IrRh in #59; LDA (remark: doubtful); average Fermi velocity 4.766 10⁵ m/s
cubic NbC, antimony replacing niobium (Sb(Nb)), 1 out of 16; PBEsol; density of states within about 0.4 eV of the Fermi energy 0.350 states/eV per atom
Pd3Au2Al in #65; r2SCAN-L (remark: doubtful: it includes the strain energy of another functional's geometry); ΔHf -0.4 eV per atom
wurtz-stannite AgCd2GaS4; HISS; calculated widest gap in the density of states around EF 2.720 eV; calculated energy of the lowest unoccupied state relative to the highest occupied state 2.720 eV; vs expt.: band gap = 2.28 eV (single crystal, 297 K, optical absorption edge)
ordered LaZn2Ga0.5Al1.5 in #115; r2SCAN; density of states within about 0.4 eV of the Fermi energy 0.286 states/eV per atom
L12 TiIr3 in #221, yttrium replacing titanium (Y(Ti)), 1 out of 8; SevenNet-l3i5 (machine-learned potential); substitutional energy 1.3 eV
Rb2NaHgF6 in Fm-3m, Ag substituting for Hg, 1 in 4; PBEsol (remark: doubtful: the average over energy may be far from the value at the Fermi level itself, and can even change the other way); density of states within about 0.4 eV of the Fermi energy 0.495 states/eV per atom
Rb2AgCl7 in C2/m, neutral Rb vacancy, 40-atom cell, from the pure elements; PET-OMat-S (machine-learned potential); formation energy 4.8 eV
Hg3ZnS2Se2 in Cmm2, Au substituting for Zn, 1 in 4; r2SCAN; a-axis length 8.351 Å; b lattice parameter 8.427 Å; unit-cell parameter c 5.916 Å; ⟨dNN⟩ (dopant site, 4-fold coordination) 2.595 Å; per-atom volume change ΔV/V0 0.450 %
MgCuO2 in #67, neutral oxygen vacancy (V(O)) (6-fold site), relative to the pure elements, supercell of 32 atoms; SevenNet-l3i5 (machine-learned potential); formation energy 3.5 eV
Ag2TeS in Cmc21, neutral H interstitial, 32-atom cell, from the pure elements; PBEsol; formation energy 0.3 eV
Pt2NiPdS8 in #2; LDA (remark: doubtful: it includes the strain energy of another functional's geometry); ΔHf -0.5 eV per atom
ordered MgAs0.75P1.25 in #1; TASK; electron band mass 0.84 m_0
ordered Ta0.5Nb0.5WSe4 in #156, vanadium replacing tungsten (site 2 of 2), 1 out of 8; rVV10; substitutional energy -0.4 eV
ordered Cd0.4Hg0.6S0.2Te0.8 in #8; Stillinger-Weber (force field); average volume per atom 32 Å³ per atom
TaMo3S3Se5 in #156, neutral antisite molybdenum on the selenium sublattice (Mo(Se)) (site 2 of 5), supercell of 36 atoms; rev-vdW-DF2; density of states within about 0.4 eV of the Fermi energy 0.350 states/eV per atom
B2 TiRu in #221; MS-PBEl; density of states within about 0.4 eV of the Fermi energy 0.244 states/eV per atom
BaSrIrBiO6 in #1; MACE-MPA-0 (machine-learned potential); ΔHf -1.9 eV per atom
ordered K0.25Rb0.75LiTe in #107; r2SCAN; compression modulus 20 GPa
BaCa2Mg2In2 in #166, lead replacing indium (Pb(In)), 1 out of 8; HSE06 (remark: doubtful: it includes the strain energy of another functional's geometry); substitutional energy -0.5 eV
MgZnGa in C2/m, (010) surface, 8.5 Å film; PET-MAD-S 1.6 (machine-learned potential); surface energy 0.9 J m⁻²
HfSiC2 in P-4m2, neutral Hf vacancy, 32-atom cell, from the pure elements; WC (remark: doubtful: it includes the strain energy of another functional's geometry); formation energy 3.7 eV
Sc2C3N6 in C2/m, neutral N vacancy (site 1 of 3), 33-atom cell, from the pure elements; PBEsol; formation energy 2.7 eV
stannite Cu2CdGeSe4, manganese replacing cadmium (Mn(Cd)), 1 out of 4; r2SCAN+rVV10; M_tot per cell 4.999 μ_B; highest spin moment of any atom 4.408 μ_B